First-principles data

Crystal; Space group; System; Method; Remark; Result; experiment
zinc telluride (ZnTe); -; uniaxial [111] strain of +2%; DFT (PBE); -; effective mass of electrons 0.09 m_0; unstrained ZnTe (F-43m): electron mass = 0.13 m_e
GeSi4Sn; #119; +3% biaxial strain parallel to (001); DFT (PBEsol); -; atomic volume 23.3 Å3/atom; -
zinc-blende ZnSe; F-43m; -; hybrid DFT (HSE06); -; calculated bandgap energy 2.43 eV; band gap = 2.67 eV (zincblende)
Cd2SSe2Sn; #107; -; DFT (PBEsol); without LO-TO splitting; highest phonon wavenumber at q = 0 (without LO–TO splitting) 216 cm-1; -
zinc-blende ZnS; F-43m; +1.5% uniaxial strain along [001]; DFT (PBEsol); without LO-TO splitting; highest phonon wavenumber at q = 0 (without LO–TO splitting) 280 cm-1; unstrained ZnS (F-43m): highest zone-centre phonon = 277 cm⁻¹ (Raman scattering at room temperature)
BrIRb2; #123; -; PET-OMAD-S (machine-learned potential); -; bulk modulus K 12 GPa; -
CaCd2P2; #164; -; PET-MAD-S 1.6 (machine-learned potential); -; ΔEf -0.73 eV/atom; -
CdS2TeZn2; #156; -; PET-OMAD-S (machine-learned potential); -; "elastic modulus C44 19.69 GPa; VRH Poisson's ratio 0.331; longitudinal sound velocity vl (polycrystalline) 4.207 km/s; transverse sound velocity vt of the polycrystalline aggregate 2.113 km/s; elastic Debye temperature θD 244.9 K"; -
AlAs4Ga2In; #111; -; PET-OMAD-S (machine-learned potential); -; ΔEf -0.30 eV/atom; -
C3Ti2Zr; #164; -; optB88-vdW; -; DOS within ~0.2 eV of EF 0.151 states/eV per atom; -
antifluorite rubidium sulfide; -; uniaxial ε_[001] = +2.25%, ε⊥ = 0; PW91; -; effective mass of electrons 0.35 m_0; -
hcp rhenium; #194; -; PBE+SOC; -; "DOS within ~0.2 eV of EF 0.763 states/eV per atom; mean Fermi speed 5.271 10⁵ m/s"; -
BaMg2Sb2; P-3m1; at 4.5 GPa; GW (G0W0 from PBE); -; calculated bandgap energy 1.23 eV; -
L12 LaPd3; -; -; rev-vdW-DF2; -; DOS within ~0.2 eV of EF 0.241 states/eV per atom; -
rock-salt scandium monosulfide; #225; at 7.5 GPa; DFT (PBE); -; calculated bandgap energy 0.00 eV; ScS (Fm-3m) at ambient pressure: band gap = 0 eV (metallic, no gap)
iridium (Ir); -; -; DFT (PBE); -; "DOS within ~0.2 eV of EF 0.960 states/eV per atom; mean Fermi speed 7.581 10⁵ m/s; Drude plasma energy ħω_p averaged over directions 10.36 eV; ρ × λ (directional average) 3.764 10⁻¹⁶ Ω m²"; Ir (Fm-3m): product of resistivity and mean free path = 3.8 10⁻¹⁶ Ω m² (film, 295 K, by Fuchs' model, Fuchs-Sondheimer fit of resistivity against thickness)
B2HfV; #123; -; DFT (PBE); -; atomic volume 12.1 Å3/atom; -
niningerite (magnesium sulfide); -; -; DFT (PBEsol); -; bulk modulus K 78 GPa; bulk modulus = 78.9 GPa
titanium trialuminide (TiAl3); #123; -; DFT (PBEsol); -; "DOS within ~0.2 eV of EF 0.753 states/eV per atom; mean Fermi speed 3.839 10⁵ m/s"; -
AlBN2; #156; uniaxial [1-100] strain of -0.75%; PBE+D4; -; "directionally averaged hole effective mass (harmonic mean) 0.828 m_0; strain energy 0.514 meV atom⁻¹; uniaxial stress (tension positive) -2.703 GPa"; -
Al3AsP2; #156; -; DFT (LDA); -; "transverse sound velocity vt of the polycrystalline aggregate 3.952 km/s; elastic Debye temperature θD 476.4 K"; -
ScSe2Tl; #166; -; DFT (PBEsol); -; atomic volume 24.9 Å3/atom; -
anti-rutile dititanium nitride; -; uniaxial [110] strain of +0.8%; DFT (PBEsol); -; "electron-phonon coupling constant λ 0.324; electron mean free path at 300 K 6.209 nm"; -
Al3As4Sb; #215; -; DFT (PBEsol); -; atomic volume 25.1 Å3/atom; -